Calculated properties

monoclinic CoAg₂Cu [P2/m], +1.6% biaxial (010) strain at constant perpendicular cell length by PBEsol → magnetic moment 0.40 Bohr magnetons per atom
trigonal Mg₃Cd₃S₅Se [P3m1] by PBE → lowest zone-center optical phonon frequency (negative if imaginary) 32.90 cm⁻¹
Mo5Si3 [P63/mcm], -1% uniaxial strain along [0001] by PBE → calculated band gap 0.00 eV; vs experiment: unstrained Mo5Si3 (I4/mcm): band gap = 0 eV (metallic, no gap)
trigonal InBP₂ [P-3m1] by PBE+D3(BJ) → electronic density of states near the Fermi level (within about 0.2 eV) 0.233 states/eV per atom
ZnTe by PBEsol → volume 28.0 Å^3/atom; vs experiment: volume = 28.22 Å³/atom (diffraction)
tetragonal Hg₃STe₂ [I-4m2] by Stillinger-Weber (force field) → C44 20.20 GPa, VRH Poisson's ratio 0.351, longitudinal wave velocity of the polycrystalline aggregate 2.958 km s⁻¹, polycrystalline shear wave velocity 1.418 km s⁻¹, Debye temperature (elastic) 151.8 K
cubic WO₃ [Pm-3m] by GW (G0W0@PBE) → calculated band gap 0.88 eV; vs experiment: WO3 (monoclinic I (γ-WO3), P21/c): band gap = 2.79 eV (powder, sheet-like crystals, mainly {002} facets)
cubic NiPt [Pm-3m] by PBEsol (remark: doubtful: the cell is unstable against strain in DFT) → C11 205.3 GPa, C12 280.4 GPa, C44 156.7 GPa